DFT results

According to PBE+D3, CdZn4Se5 (I-4m2) (-3% biaxial strain in the (100) plane) has a reciprocal of the direction-averaged inverse hole effective mass of 0.234 mₑ, an energy relative to the unstrained structure of 14.70 meV per atom and an average in-plane stress (σxx + σyy)/2 (tensile > 0) of -3.262 GPa.
At the DFT (PBE) level, GeSiO4 (Cc) shows a length of lattice vector a of 5.117 Å, a b of 8.881 Å, a unit-cell parameter c of 8.510 Å, a density ρ of 2.830 g cm⁻³ and a conventional unit cell angle β of 91.81 deg.
As measured, unstrained SiO2 (P6222) has a volume of 13.23 Å³/atom (diffraction). At the Vashishta (force field) level, SiO2 (P6222) (-0.5% biaxial strain in the (0001) plane) shows a mean atomic volume of 13 A^3/atom.
At the rev-vdW-DF2 level, Sn2ZrPb3O9 (P4mm) shows a density ρ of 8.522 g cm⁻³, an average nearest-neighbor distance ⟨dNN⟩ of 2.155 Å, a length of lattice vector a of 4.131 Å, a unit-cell parameter c of 12.49 Å and a d_avg (Sn site to first-shell neighbours) of 2.007 Å.
According to DFT (PBE), Cu2NiAg (R-3m) (remark: doubtful: it includes the strain energy of another functional's geometry) has a heat of formation of 0.1 eV atom⁻¹.
At the PET-MAD-S 1.6+D3(BJ) (machine-learned potential) level, HfSnI8 (P2) (remark: without LO-TO splitting) shows an ω_max(Γ) of 192 cm⁻¹.
At the vdW-DF-C09 level, SnZrSe4 (P-3m1) shows a bulk modulus of 43 GPa.
At the rVV10 level, TiMo2S5Se (P3m1) (remark: doubtful: it includes the strain energy of another functional's geometry) shows a heat of formation of -1.0 eV atom⁻¹.
According to r2SCAN+D3(BJ), In4Al3GaS12 (R3) has a heat of formation of -1.0 eV atom⁻¹.
At the DFT (PBEsol) level, TaLaO4 (P2/c) (-0.5% uniaxial strain along [001]) shows a lowest Γ-point phonon frequency excluding acoustic modes (imaginary reported as negative) of 102.7 cm⁻¹.
According to DFT (PBE), SnNiMn5Ge (Amm2) (-0.5% uniaxial strain along [001]) has a length of lattice vector a of 4.213 Å, a b of 5.340 Å, a unit-cell parameter c of 9.169 Å, a density ρ of 8.447 g cm⁻³, an average nearest-neighbor distance ⟨dNN⟩ of 2.507 Å and a minimum first-shell distance around Ni of 2.514 Å.
According to DFT-LDA, CoMo2S4 (C2/m) (+2% biaxial strain in the (010) plane) has a density of states within about 0.2 eV of the Fermi energy of 0.513 states/eV per atom.
According to DFT-LDA, a freestanding sheet of CdCl2 has an electron band mass of 0.44 mₑ.
According to DFT-LDA, Mo2Ta2O11 (R-3m) (+2.25% uniaxial strain along [11-20]) has a theoretical bandgap energy of 2.4 eV.
At the DFT-LDA level, ZnHgTe2 (P3m1) (on the lattice of CdZnTe2) (remark: without LO-TO splitting) shows an ω_max(Γ) of 182 cm⁻¹.
According to DFT (PBEsol), TiMg2SiO6 (R3) (-1.2% uniaxial strain along [0001]) has a theoretical bandgap energy of 3.4 eV.